compound & symmetry & system & method & remark & result & expt. \\
\hline
LiMgF3 & Pm-3m & - & PBE & - & heat of formation -3.03 eV/atom & - \\
WNbAlN3 & P-62c, No. 190 & - & PET-OMAD-S (machine-learned potential) & - & V/N 10.6 Å^3/atom & - \\
HfZr3O8 & P-4m2 & +2.4% uniaxial strain along [110], other dimensions held & PBE & - & ΔE vs. the undeformed cell 8.394 meV atom⁻¹; applied uniaxial stress (σ > 0 for tension) 9.901 GPa & - \\
B4 MgO & - & -0.8% uniaxial strain along [1-100] & PBEsol & - & V/N 11.8 Å^3/atom & unstrained MgO (Fm-3m): volume 9.35 Å³/atom (300 K, diffraction) \\
ordered In0.25Ga0.625Al0.125N & P3m1, No. 156 & +1.6% biaxial strain in the (0001) plane & PBE & - & lattice constant a 3.344 angstrom; c 21.41 angstrom; theoretical density 5.747 g/cm³; average nearest-neighbor distance 1.983 angstrom; min. Al–1NN distance 1.883 angstrom; largest Al–ligand distance in the first coordination shell 2.004 angstrom & - \\
GeSi11 & Cm & -0.8% biaxial strain in the (001) plane & r2SCAN & - & lattice constant a 14.23 angstrom; b-axis lattice constant 3.814 angstrom; c 9.238 angstrom; theoretical density 2.630 g/cm³; average nearest-neighbor distance 2.344 angstrom; min. Si–1NN distance 2.336 angstrom & - \\
Li5TaO5 & C2/m, No. 12 & +0.8% uniaxial strain along [100] & optB88-vdW & - & V/N 10.0 Å^3/atom & - \\
Ti3AlC2 & P63/mmc & +1.5% uniaxial strain along [0001] & PBEsol & - & V/N 12.6 Å^3/atom & - \\
Al2PAs & R3m & +1.5% uniaxial strain along [11-20], other dimensions held & PBE & - & average nearest-neighbor distance 2.416 angstrom; min. P–1NN distance 2.392 angstrom; largest P–ligand distance in the first coordination shell 2.433 angstrom & - \\
VO2 & Fm-3m, No. 225 & - & CHGNet 0.3.0 (machine-learned potential) & - & V/N 9.3 Å^3/atom & VO2 (P21/c): volume 9.79 Å³/atom (diffraction) \\
InBNSb & P3m1, No. 156 & +2.4% biaxial strain in the (0001) plane & r2SCAN+SOC & - & N(E) within ~0.2 eV of E_F 0.116 states/eV per atom & - \\
NiSi3P4 & I-42m, No. 121 & - & MACE-MPA-0 (machine-learned potential) & - & heat of formation -0.27 eV/atom & - \\
CrF2 & P21/c, No. 14 & +0.75% uniaxial strain along [100] & r2SCAN & - & largest local magnetic moment (spin contribution) 3.770 μB; ΔE vs. the undeformed cell 0.058 meV atom⁻¹; applied uniaxial stress (σ > 0 for tension) 0.393 GPa & unstrained CrF2 (distorted rutile, P21/c): ordered moment 3.96 μB (for Cr) \\
Sr2TiMnO6 & P4/mmm, No. 123 & - & r2SCAN & not the ground state & largest local magnetic moment (spin contribution) 2.727 μB & - \\
ordered Ta0.5Nb0.5 & Cmmm, No. 65 & on the lattice of TaW & PBE & - & N(E) within ~0.2 eV of E_F 1.332 states/eV per atom; average Fermi velocity 5.588 10⁵ m/s & - \\
rock salt BaSe & - & +1.2% uniaxial strain along [111] & GW (G0W0 from PBE) & - & computed smallest valence-to-conduction band gap at the same k-point 3.303 eV & unstrained BaSe (NaCl structure, Fm-3m): smallest direct gap 3.66 eV (2 K, at X) \\